Calculated properties

Pt₄PdNi₅ (space group P4/mmm) | vdW-DF2 (remark: doubtful: it includes the strain energy of another functional's geometry) | formation energy from the elements 0.05 eV/atom
Mg₃CuAl₃Ge₂ (space group P31m) | r2SCAN-L | DOS within ~0.4 eV of E_F 0.254 states/eV per atom
CrMn5Fe2 (space group I4/mmm), neutral Fe-on-Mn antisite (next to 2 Cr, 4 Fe and 6 Mn), 32-atom cell, from the pure elements | PBEsol (remark: doubtful) | formation energy E_f 0.10 eV
Ag₂CdSnSe₄ (space group Pm), chlorine incorporated on the selenium sublattice (site 1 of 4), with 6.25% chlorine | HSE06 | calculated E_LUMO − E_HOMO 0.000 eV
Pt3GeBi5, (10-10) film, about 11 Å thick (on the ordered crystal's own axes), with Sn for the outermost Bi | HISS+SOC | work function 4.40 eV
Sc₄Zr (space group C2/m) | HSE06 | DOS within ~0.4 eV of E_F 1.131 states/eV per atom
ordered Hf₀.₅Ti₀.₅Ir₂Zn (space group P4/mmm), neutral titanium on the iridium site, 32-atom supercell, referenced to the pure elements | vdW-DF-cx (remark: doubtful: it includes the strain energy of another functional's geometry) | formation energy E_f 1.55 eV
ordered Cd₀.₆Zn₀.₄Te (space group I4̄m2), (100) face, 4.5 Å thick film | r2SCAN | surface energy γ 0.24 J/m^2
Sc₄ZrZn (space group P4/mmm) | PET-MAD-S 1.6 (machine-learned potential) | wavenumber of the lowest-lying optical phonon at the Brillouin zone centre (negative if imaginary) 71.50 cm⁻¹
copper silver sulfide (AgCuS) (space group Cmcm), magnesium incorporated on the copper sublattice, with 25% magnesium | HSE06 | calculated largest E_g near the Fermi energy 0.580 eV | calculated E_LUMO − E_HOMO 0.000 eV; vs experiment: undoped AgCuS (room-temperature orthorhombic (beta), Cmc21): band gap 0.9 eV (optical diffuse reflectance)
Zr₄SnSe₁₀, neutral selenium monovacancy (site 4 of 5) in a sheet, 30-atom supercell, referenced to the pure elements | PET-OMAD-S (machine-learned potential) | formation energy E_f 1.10 eV
YB4 (space group P4/mbm), Ag substituting for Y, 1 in 8 | HSEsol | DOS within ~0.4 eV of E_F 0.110 states/eV per atom
BiCrF₆ (space group R3̄), neutral interstitial chromium, periodic cell with 32 atoms | AM05 | net spin magnetisation per cell 18 Bohr magnetons | largest local spin magnetic moment μ_spin 3.679 Bohr magnetons
SrAu₂AgZn₂ (space group P3̄m1) | SevenNet-l3i5 (machine-learned potential) | atomic volume 21.4 Å^3/atom
CsEuS₂ (space group R3̄m) | PBEsol | unit cell dimension a 4.149 angstrom | lattice constant c 23.68 angstrom | ρ_calc 4.925 g cm⁻³ | mean nearest-neighbour distance 2.966 angstrom | minimum interatomic distance 2.802 angstrom; vs experiment: a = 4.137, c = 24.026 Å
TiMoVO6 (space group P42nm), (100) surface, 9.4 Å film | HISS | calculated direct band gap 0.961 eV
Y₄SiAs₂Se (space group I4̄m2), phosphorus incorporated on the arsenic sublattice (site 2 of 2), 1 in every 8 substituted | mBEEF (remark: doubtful: it includes the strain energy of another functional's geometry) | ΔE_sub -0.20 eV
ordered VW₀.₅Mo₀.₅Te₄ (space group P3m1), neutral molybdenum monovacancy, periodic cell with 48 atoms | SCAN+rVV10 | largest local spin magnetic moment μ_spin 1.294 Bohr magnetons
tetragonal perovskite SnTiO₃ (space group P4mm) | MVS | calculated largest E_g near the Fermi energy 0.956 eV | calculated E_LUMO − E_HOMO 0.956 eV; vs experiment: SnTiO3 (R-3): band gap 1.82 eV (powder, diffuse reflectance)
Y₆ZnTe₂ (space group P6̄2m), selenium incorporated on the tellurium sublattice, 1 in every 6 substituted | r2SCAN | unit cell dimension a 8.360 angstrom | lattice constant c 4.069 angstrom | average distance from the dopant site to its 9 nearest neighbors 3.187 angstrom | relative variation of the volume per atom -1.173 %
pyrite-type SiN₂, vanadium incorporated on the silicon sublattice, 1 in every 16 substituted | PBEsol | ΔE_sub 2.74 eV
Li₂ZnSi (space group P6₃/mmc), (0001) face, 4.1 Å thick film | r2SCAN | electron affinity (EA) 1.69 eV
Ni₆Zn₂C (space group Fm3̄m), neutral nickel monovacancy, periodic cell with 36 atoms | r2SCAN | average displacement of first-nearest-neighbor atoms away from the defect site 0.008 angstrom | maximum change in position of a host atom 0.061 angstrom
ScInTe₂ (space group R3m) | r2SCAN | unit cell dimension a 4.196 angstrom | lattice constant c 24.50 angstrom